## InAsSe [Pnma]
HSE06 results
mean atomic volume: 30 Å3/atom

## Ba8Sb10O27 [R-3]
r2SCAN results
net magnetization: 0.0 Bohr magnetons per atom

## Gd3CuO6 [P-1], temperature: 300
HSE06 results
four-phonon scattering rate normalized to the total rate for heat-carrying phonons at 300 K (BTE at the HSE06 level): 13.0 %
mean free path above which phonons carry half of the heat at 300 K (Boltzmann transport, HSE06): 27.7 nm

## trigonal NTa2 [No. 164]
r2SCAN results
smallest principal value of the phonon-limited resistivity tensor at 300 K: 12.83 micro-ohm cm

## wurtz-stannite CdLi2S4Sn
AMSET without the carriers' screening of phonons (r2SCAN's bands fitted to HSE06's, with spin-orbit coupling) results
hole mobility at p = 10¹⁹ cm⁻³ and 300 K (AMSET): 5 cm²/Vs

## inverse spinel Fe2NiO4 [No. 74]
r2SCAN+U, Reuss's bound at 300 K results
Reuss bound on the bulk modulus at T = 300 K calculated with r²SCAN+U: 191.3 GPa
measured: Fe2NiO4 (spinel, Fd-3m): bulk modulus 182.3 GPa

## triclinic Cl6HfTe4 [No. 2]
rev-vdW-DF2 results
mean atomic volume: 30 Å3/atom
measured: volume 30.88 Å³/atom (diffraction)

## trigonal N2OTi6 [No. 162]
Meep, on r2SCAN results
extinction ratio of the wire grid at 365 nm: 30.4 dB
transmission of the wire grid at 365 nm: 65 %